compound	symmetry	case	method	volume [Å³/atom]	experiment
Al3Sc2Ta2	#191	-	DFT-PBEsol	17.8	-
HfS2	#205	-	DFT-PBE	20.7	-
ZrPtSi2	Pmc21	+2% uniaxial strain along [010]	DFT-PBEsol	16.2	-
La2O6RuTi	#123	-	DFT-PBEsol	12.0	-
AsMgNa	#129	-0.5% [100] uniaxial strain	DFT (r2SCAN)	22.8	unstrained AsMgNa (P4/nmm): volume = 23.18 Å³/atom (diffraction)
Ge2HfSi2W	#5	-	DFT-PBE	16.0	-
ordered Ga0.5Al0.5	#12	under biaxial strain of +3% in the (001) plane	DFT (r2SCAN)	17.1	-
CoHfSi4	#38	P = 4 GPa	DFT-PBE	13.8	-
NiO4SmSr	#63	-	PBE+U	12.8	-
NbW	Cmmm	-	PET-OMAD-S (machine-learned potential)	16.5	-
Li2MnN2	#164	+1.5% [1-100] uniaxial strain	DFT (r2SCAN)	8.3	-
Al5Co4Ni	#83	under biaxial strain of -3.6% in the (001) plane	SevenNet-0 (machine-learned potential)	11.5	-
Hf4N3Si	#194	-	DFT-PBEsol	12.9	-
FeB4	Pnnm	-0.8% biaxial strain in the (100) plane	DFT-PBEsol	7.0	unstrained FeB4 (Pnnm): volume = 7.28 Å³/atom (diffraction)
BiO6Pb2Sc	#38	-	TPSS	14.9	-
CaCl2-type Br2Ca	#58	-	SevenNet-0+D3(BJ) (machine-learned potential)	32.5	volume = 32.74 Å³/atom (diffraction)
CsScI4	Cmmm	-	DFT-PBEsol	48.6	-
InN4Sc2Y	#47	-	DFT-PBEsol	12.4	-
ordered Ba0.5Sr0.5Zr0.5Ti0.5O3	#216	-	DFT (r2SCAN)	13.4	-
KTe	P-62m	-	DFT-PBEsol	41.5	volume = 43.66 Å³/atom (diffraction)
GaIn2N3	#44	-	MACE-MPA-0 (machine-learned potential)	14.5	-
AgAu3Pd2	#12	under biaxial strain of +0.5% in the (001) plane	SevenNet-l3i5 (machine-learned potential)	17.3	-
LaY	#187	P = 8 GPa	DFT-PBE	29.0	-
ordered Al0.25In0.75P	#215	+2% [110] uniaxial strain	DFT (r2SCAN)	24.5	-